Computed values

- monoclinic Mn2Fe3Co2 (space group #8), +3.6% shear strain between [010] and [001]: HSE06 calculated band gap 0.00 eV
- α-CF4 (space group #15), at 1.5 GPa: rVV10 (remark: doubtful: two programs disagree under rVV10) atomic volume 11.2 A^3/atom [experiment: CF4 (C2/c) at ambient pressure: volume 13.32 Å³/atom (diffraction)]
- orthorhombic FePd3 (space group #59), spins parallel: LDA (VWN) magnetic moment 1.04 Bohr magnetons per atom [experiment: FePd3 (Pm-3m): saturation moment per atom 1.147 μB (experimental moment per unit cell)]
- rhombohedral HgAl4As4S (space group #160), on the lattice of HgGa4As4S: r2SCAN calculated band gap 1.62 eV
- monoclinic KNaZn3O4 (space group #8), +2.25% biaxial strain in the (001) plane, other dimensions held: r2SCAN energy relative to the unstrained structure 7.928 meV per atom, mean in-plane stress σ_∥ (positive = tensile) 4.110 GPa
- trigonal TiN2O6F2 (space group #164): rev-vdW-DF2 (remark: doubtful) directionally averaged hole effective mass (harmonic mean) 2.267 m0
- trigonal Cd2MgSe2Te (space group #156): WC directionally averaged hole effective mass (harmonic mean) 0.278 m0
- rhombohedral Y3ScO6 (space group #146), -1.6% uniaxial strain along [0001]: HSE06 (remark: doubtful) directionally averaged hole effective mass (harmonic mean) 2.247 m0
- tetragonal MoV2N (space group #129): PET-OMat-S (machine-learned potential) elastic stiffness coefficient c44 54.37 GPa, polycrystalline Poisson's ratio ν (Hill average) 0.336, polycrystalline longitudinal sound velocity 6.897 km/s, v_t (polycrystal) 3.432 km/s, Debye temperature from elastic wave velocities 504.6 K
- orthorhombic MgRhCuZn (space group #47): AM05 density of states within about 0.2 eV of the Fermi energy 0.278 states/eV per atom, Fermi-surface average of v_F 6.526 10⁵ m/s
- Ta5AgIn4 (space group P4/mmm), on the lattice of Hf5AgIn4: PBEsol density of states within about 0.2 eV of the Fermi energy 0.609 states/eV per atom
- demicheleite-(Br) (BiSBr), +2.4% biaxial strain in the (010) plane: r²SCAN+D3(BJ) unit-cell edge length a 8.433 Å, b-axis length 4.020 Å, lattice parameter c 10.09 Å, density ρ 6.231 g/cm³, mean distance to the closest neighbouring atom 2.745 Å, distance from bismuth to the closest atom in its first coordination shell 2.605 Å [experiment: BiSBr (Pnma): a = 8.155, b = 4.064, c = 9.86 Å (powder X-ray diffraction, on the paper's own axes); unstrained BiSBr (Pnma): density 6.83 g/cm³ (298 K, X-ray)]
- trigonal Ce2TiO6 (space group #164): MACE-MPA-0 (machine-learned potential) min. optical phonon freq. at Γ (imag. as negative) -166.0 cm-1
- tetragonal SbO2 (space group #141): HSE06 calculated band gap 0.00 eV [experiment: SbO2 (Pna21): band gap 3.26 eV (powder, UV-vis absorption at room temperature)]
- Mg3Cd2Zn3O8 (space group Cm): r²SCAN+rVV10 (remark: doubtful: it includes the strain energy of another functional's geometry) ΔE_f -2.01 eV/atom
- rhombohedral ScTi3Co8 (space group #160): HSE06 (remark: doubtful: it includes the strain energy of another functional's geometry) ΔE_f 0.28 eV/atom
- tetragonal KAlTe2 (space group #84), -1.5% biaxial strain in the (001) plane: HSE06 lattice strain perpendicular to the (001) planes 0.323 %
- orthorhombic F (space group #69): HSE06+D3 calculated band gap 6.01 eV
- orthorhombic HgCu5 (space group #38): PET-MAD-S 1.6 (machine-learned potential) compression modulus 114 GPa
- hexagonal Y3Pt2In3 (space group #189): PBEsol+SOC calculated band gap 0.00 eV
- monoclinic CrPtPdNi (space group #10), +1.6% biaxial strain in the (010) plane: LAK magnetic moment 0.23 Bohr magnetons per atom
- CdI2-type SiS2 (space group P-3m1), at 2 GPa: r²SCAN+D3(BJ) (remark: doubtful) directionally averaged hole effective mass (harmonic mean) 0.585 m0
- TaCu3 (space group Fm-3m): PBEsol atomic volume 12.9 A^3/atom
- trigonal Co5Si (space group #164): MACE-MPA-0 (machine-learned potential) atomic volume 10.9 A^3/atom
- cubic Ag7Pb (space group #225): SevenNet-0 (machine-learned potential) (remark: without LO-TO splitting) highest Γ-point phonon frequency 145 cm-1
- monoclinic C2F3N (space group #14), at 1.5 GPa: r²SCAN+D3(BJ) calculated band gap 7.30 eV
- trigonal Hf5SSe4Te5 (space group #156): HSE06 density of states within about 0.4 eV of the Fermi energy 0.171 states/eV per atom
- monoclinic TiNiCu2 (space group #11), -1% biaxial strain in the (001) plane: r2SCAN longest Ni–X distance (X = first-shell neighbor) 2.785 Å, lattice strain perpendicular to the (001) planes 0.874 %
- cubic BaGeBr6 (space group #225): MS2 electron band mass 0.48 m0
- beta-HgS (space group F-43m): HSE06+D3(BJ) atomic volume 25.0 A^3/atom [experiment: volume 25.05 Å³/atom (diffraction)]
- Ag3GeF7 (space group R3m), -3% uniaxial strain along [11-20]: HSE06 calculated band gap 2.60 eV
- rhombohedral Pb2AlTaO6 (space group #148): r²SCAN+rVV10 atomic volume 15.3 A^3/atom